DFT results

ordered Sn₀.₅Ge₀.₅O₂ (Cmmm), 2.5 GPa
functional: rigid-ion Morse (force field)
atomic volume: 10.5 Å³ per atom

MgZn₃S₂Se₂ (Pm)
functional: HSE06+D3(BJ)
calculated band gap: 2.71 eV

BiInO₂Se (P2/m), 10 GPa
functional: GGA-PBEsol
atomic volume: 17.2 Å³ per atom

TiO₂ (anatase), 12 GPa
functional: HSE
calculated band gap: 3.51 eV
observed: TiO2 (anatase, I41/amd) at ambient pressure: band gap 3.23 eV

ZnGeTi2O6 (R3)
functional: GGA-PBEsol
directional harmonic mean hole mass ⟨1/mh*⟩⁻¹: 4.907 m0

Sr₂TiFeO₆ (Fm3̄m), +3% uniaxial deformation along [110]
functional: GGA-PBEsol
remark: doubtful
density of states within about 0.2 eV of the Fermi energy: 0.327 states/eV per atom
spin polarization near EF: -97.19 %
largest single-site spin moment (m_max): 1.560 μ_B
elastic strain energy: 8.554 meV atom⁻¹
applied uniaxial stress (σ > 0 for tension): 8.194 GPa

HfZr₅N₆ (P6̄m2), +3.6% biaxial strain parallel to (101̄0)
functional: GGA-PBEsol
density of states within about 0.4 eV of the Fermi energy: 0.316 states/eV per atom
elastic strain energy: 50.09 meV atom⁻¹
avg. in-plane stress (+ = tension): 17.94 GPa

ordered Si₀.₅Ge₂.₅N₄ (Pm), under +0.75% shear between [010] and [001]
functional: GGA-PBE
mean nearest-neighbour distance: 1.827 Å
smallest first-neighbour distance of silicon: 1.752 Å
maximum first-shell bond length around silicon: 1.801 Å

SrHfP6 (Cm)
functional: GGA-PBE
atomic volume: 20.2 Å³ per atom

GeSi2C3 (P63mc)
functional: GGA-PBE
atomic volume: 11.0 Å³ per atom

ZrO₂ (P4₂/nmc), 2 GPa
functional: MACE-MPA-0+D3(BJ) (machine-learned potential)
remark: without LO-TO splitting
highest phonon wavenumber at q = 0 (without LO–TO splitting): 620 cm-1
observed: ZrO2 (tetragonal, P42/nmc) at ambient pressure: highest zone-centre phonon 648 cm⁻¹ (powder, Raman spectroscopy)

MnMoCN (P6̄m2)
functional: GGA-PBE
total magnetic moment per atom: 0.58 μB per atom

AlGa₂N₃ (Imm2)
functional: GGA-PBEsol
static k value: 9.7

ordered AlSb₀.₂₅As₀.₇₅ (P4̄3m)
functional: GGA-PBE
remark: doubtful
static k value: 12.5

MgAg2FeF7 (Ima2)
functional: PBE+U
unit cell dimension a: 10.46 Å
cell parameter along the b axis: 7.866 Å
c: 7.401 Å

MnMoGe2 (P21)
functional: GGA-PBE
E_f: -0.10 eV/atom

BaTiTe₃ (P6₃/mmc), -1% biaxial strain parallel to (0001)
functional: r²SCAN
unit cell dimension a: 7.611 Å
c: 6.410 Å
ρ: 5.866 g/cm³
mean nearest-neighbour distance: 2.979 Å
smallest first-neighbour distance of tellurium: 2.772 Å
maximum first-shell bond length around tellurium: 2.772 Å

Li₂Ca₂Mg₂O₅ (P3̄m1)
functional: GGA-PBE
ρ: 3.096 g/cm³
mean nearest-neighbour distance: 2.167 Å
unit cell dimension a: 3.227 Å
c: 13.24 Å
average Ca-site bond length (6 nearest neighbors): 2.355 Å

L10 AuCu (P4/mmm)
functional: GGA-PBEsol
remark: doubtful
mean magnitude of the group velocity on the Fermi surface: 9.470 10⁵ m/s

CaCl₂ (R3̄m)
functional: PBE+D3(BJ)
calculated band gap: 5.17 eV
observed: CaCl2 (Pnnm): band gap 10.5 eV (single crystal, XPS and quantum yield)

Tm₃La₂Co₃Ga₂ (I2₁3)
functional: GGA-PBE
unit cell dimension a: 9.443 Å

WMo6CrN8 (Pm), +2% biaxial strain in the (001) plane
functional: revPBE
density of states within about 0.4 eV of the Fermi energy: 0.481 states/eV per atom

ordered GaP₀.₂₅As₀.₇₅ (P4̄m2)
functional: r²SCAN
calculated band gap: 1.25 eV
observed: GaP0.25As0.75 (alloy, F-43m): band gap 1.72 eV (film, photoluminescence)

BaPbHf₂O₆ (P4/mmm), -2.4% biaxial strain parallel to (001)
functional: GGA-PBE
me*: 0.62 m0

TiVO₄ (Pmc2₁)
functional: GGA-PBE
atomic volume: 16.5 Å³ per atom

Ga4C (P-43m)
functional: MS2
E_f: 0.53 eV/atom

theta-Al₂O₃ (C2/m), -1% uniaxial deformation along [001]
functional: rigid-ion Morse (force field)
atomic volume: 8.9 Å³ per atom
observed: unstrained Al2O3 (C2/m): volume 9.37 Å³/atom (diffraction)

Zn₂ZrTiO₆ (R3)
functional: DFT-LDA
directional harmonic mean hole mass ⟨1/mh*⟩⁻¹: 1.541 m0

In3GaS6 (R3), -3% biaxial strain in the (0001) plane
functional: HSEsol
calculated band gap: 1.38 eV

zabuyelite (Li₂CO₃), +1.6% biaxial strain parallel to (001)
functional: rev-vdW-DF2
atomic volume: 10.0 Å³ per atom
observed: unstrained Li2CO3 (C2/c): volume 9.74 Å³/atom (diffraction)

RbCuAlN₂ (P4̄m2), +0.5% biaxial strain parallel to (001)
functional: GGA-PBE
unit cell dimension a: 3.703 Å
c: 6.326 Å
ρ: 3.905 g/cm³
mean nearest-neighbour distance: 2.203 Å
smallest first-neighbour distance of copper: 1.988 Å
maximum first-shell bond length around copper: 1.988 Å

MoTi₃NbN₅ (I4mm)
functional: GGA-PBEsol
E_f: -1.48 eV/atom